Crystal  Symmetry  Method  Result  experimental value
HfFeP  #189  r2SCAN  V/N 14.0 Å³/atom  -
Cs3AuC4  #47  HSE06  calculated Eg 3.13 eV  -
SrTh2O4(O2)  P63/mmc  DD-r2SCANH with spin-orbit coupling  calculated Eg 6.43 eV  -
Ca2PtGe3  P6/mmm  r2SCAN  formation energy -0.82 eV per atom  -
Ti5AlSn2  #140  r2SCAN  formation energy -0.41 eV per atom  -
LaPtAuSn  #216  PBE  mass density 11.76 g/cm³; energy of cohesion 4.73 eV per atom; electronic DOS g(EF) 0.60 per eV per atom  -
Fe2AlB2  #65  PBEsol+DMFT at 600 K with a fixed double counting, paramagnetic  calculated paramagnetic-phase band gap from dynamical mean-field theory 0.0 eV; mass renormalisation factor within DMFT 2.3; DMFT Sommerfeld coefficient Cel/T per formula unit 27.5 mJ/(mol K²); largest instantaneous local magnetic moment along one axis from DMFT 1.80 μB; largest long-lived local moment along one axis in paramagnetic DMFT 0.8 μB  band gap = 0 eV (metallic, no gap)
KCrPO4  #15  PBEsol  largest atomic magnetic moment 2.90 μB; μ0M 0.00 T; lowest energy among non-FM spin configurations, referenced to FM -24 meV per magnetic atom  -